Computed values

r2SCAN+SOC gives the (100) facet of Sc4AsTe3 [I4/mmm, #139] (8.5 Å thin film) (remark: doubtful) a near-Fermi-level density of states (DOS, window half-width ≈ 0.2 eV) of 0.606 states/eV per atom.

r²SCAN predicts that neutral antisite Hf on the Ni sublattice (Hf_Ni) in Ni4ZrHf [F-43m, #216] (24-atom supercell, elemental reference states) has a defect formation enthalpy ΔH_f of 1.0 eV.

r²SCAN gives CuRh3Ca2Sb4 [P-4m2, #115] a near-Fermi-level density of states (DOS, window half-width ≈ 0.4 eV) of 0.506 states/eV per atom.

HSE predicts that the (100) surface of YTiIr2Al [I-4m2] (8.0 Å film) has a near-Fermi-level density of states (DOS, window half-width ≈ 0.2 eV) of 0.614 states/eV per atom.

GGA-PBEsol predicts that a Re atom occupying a Ga lattice site (Re_Ga) in hexagonal GaYO3 [P63cm, #185] (on 1 of 6 sublattice sites) (remark: doubtful: the moment doesn't fit the electron count, so bands are partly filled on this k-mesh) has a net μ_spin per cell of 3.5 μ_B and a maximum atom-resolved spin moment of 1.665 μ_B.

r²SCAN predicts that a neutral vacant S site (Va_S) (2-fold site) in In2S3 [Cm, #8] (supercell size: 35 atoms) has an average outward displacement of the defect's nearest neighbors of -0.359 Å and a largest host-atom relaxation distance of 0.470 Å.

EV93 gives a neutral vacant As site (Va_As) (site 1 of 6) in Al5In2As6Sb [Cm, #8] (supercell size: 42 atoms) a computed occupied-unoccupied gap of 0.000 eV.

GGA-PBEsol predicts that ZnNi3Sc2 [P63/mmc, #194] has a formation energy per atom of -0.5 eV atom⁻¹.

GGA-PBEsol predicts that the (110) surface of Sc3TiIr4 [P4/mmm] (4.4 Å film) has a γ_surf of 1.9 J/m2.

HSE predicts that CrTl2AgCl6 [C2/m, #12] has a computed bandgap energy of 2.7 eV.

vdW-DF2 predicts that a (100) thin film of InPd2Y2 (approximately 8 Å thick, with Pt on the outermost Pd sites) has a vacuum work function of 3.7 eV.

r²SCAN predicts that B19 IrW has a unit-cell parameter a of 4.465 Å, a unit cell dimension b of 2.771 Å, a unit-cell parameter c of 4.834 Å, a D_calc of 20.88 g cm⁻³, an average nearest-neighbor distance ⟨d_NN⟩ of 2.725 Å and a separation of the closest pair of atoms of 2.725 Å. Experimentally, it has a = 4.452, b = 2.76, c = 4.811 Å (diffraction, on the paper's own axes).

GGA-PBEsol predicts that a (10-10) film of CoNiGe (about 11 Å thick (on the ordered crystal's own axes), with Ru for the outermost Co) has an average nearest-neighbor distance ⟨d_NN⟩ of 2.383 Å, a thickness between the outermost atoms of 9.956 Å and a nearest-neighbor distance between a substituted site and the rest of the film of 2.443 Å.

TASK gives the (001) facet of IrNa2O4 [C2/m, #12] (10.4 Å thin film) a net magnetization of 0.1 μB/atom.

HSE predicts that a neutral Sc vacancy (next to 1 Cu and 1 Ru) in Sc8RuCu2 [P-1] (33-atom cell) (remark: doubtful: a label or description may not fit the structure that was computed) has a near-Fermi-level density of states (DOS, window half-width ≈ 0.4 eV) of 0.583 states/eV per atom.

PET-MAD-S 1.6 (machine-learned potential) gives a neutral vacant Al site (Va_Al) in AlBa2Te4 [P21/m, #11] (28-atom supercell, elemental reference states) a defect formation enthalpy ΔH_f of 3.1 eV.

r2SCAN+rVV10 gives an In atom occupying a Bi lattice site (In_Bi) in Bi2O2Te [I4/mmm, #139] (on 1 of 10 sublattice sites) (remark: doubtful: it includes the strain energy of another functional's geometry) a substitutional energy of -0.3 eV.

r²SCAN gives Al2Ag2STe3 [P1, #1] a computed bandgap energy of 1.7 eV.

r²SCAN predicts that an Au atom occupying an Ag lattice site (Au_Ag) in ZnAgMg2Ba [I4mm, #107] (on 1 of 9 sublattice sites) has a substitutional energy of -1.1 eV.

r²SCAN predicts that a Sn atom occupying a Nb lattice site (Sn_Nb) in monoclinic NbGdO4 (on 1 of 4 sublattice sites) has a net μ_spin per cell of 27 μ_B and a maximum atom-resolved spin moment of 6.744 μ_B.

DFT-LDA gives a Mn atom occupying a Sc lattice site (Mn_Sc) in V2Sc2O7 [C2/m, #12] (on 1 of 6 sublattice sites) a net μ_spin per cell of 10 μ_B and a maximum atom-resolved spin moment of 4.504 μ_B.

LAK gives Y4CaSrO8 [F-43m, #216] an atomic volume of 17 Å³/atom.

SevenNet-0 (machine-learned potential) gives a Ge atom occupying a Ga lattice site (Ge_Ga) (site 2 of 6) in AlGa3P3Sb [P3m1, #156] (on 1 of 18 sublattice sites) a substitutional energy of 0.6 eV.

vdW-DF3-opt2 predicts that the (11-20) facet of Ge2SeTe [R3m, #160] (8.2 Å thin film) has an electron affinity of 4.3 eV.

HSE12s gives the (001) surface of Au5Zn2Al2 [C2/m] (20.7 Å film) a near-Fermi-level density of states (DOS, window half-width ≈ 0.2 eV) of 0.211 states/eV per atom.

r²SCAN gives InScY2O [P4/mmm, #123] a unit-cell parameter a of 4.801 Å and a unit-cell parameter c of 4.437 Å.

rMS-RPBEl gives the neutral H interstitial (H_i) in Zn8Cu4Ag [C2/m, #12] (supercell size: 26 atoms) a near-Fermi-level density of states (DOS, window half-width ≈ 0.4 eV) of 0.176 states/eV per atom.

PET-OMat-S (machine-learned potential) gives the (100) facet of Al2AgSrSi [Imm2, #44] (6.3 Å thin film) a γ_surf of 0.9 J/m2.

GGA-PBEsol predicts that Ga2Zn2SrBa2 [R-3m, #166] (remark: without LO-TO splitting) has a top zone-centre optical mode of 170 1/cm.

MGGAC gives Ir2La5O12 [C2/m, #12] (remark: doubtful: a missing or small moment may come from starting with too little spin, or none) a near-Fermi-level density of states (DOS, window half-width ≈ 0.4 eV) of 0.325 states/eV per atom.

HSE03 gives Rh2La2MgLiSi4 [C222, #21] a near-Fermi-level density of states (DOS, window half-width ≈ 0.4 eV) of 0.511 states/eV per atom, a max. Γ phonon freq. (computed cell) of 465.8 1/cm and an energy of mixing ΔE_mix (reference states: MgLaRhSi2 and LiLaRhSi2, both in space group I-4m2) of 14.24 meV/atom.

HSE06+D3 predicts that P2S3 [Pmn21, #31] has a computed largest eigenvalue gap in the neighborhood of the Fermi level of 3.353 eV and a computed occupied-unoccupied gap of 3.353 eV.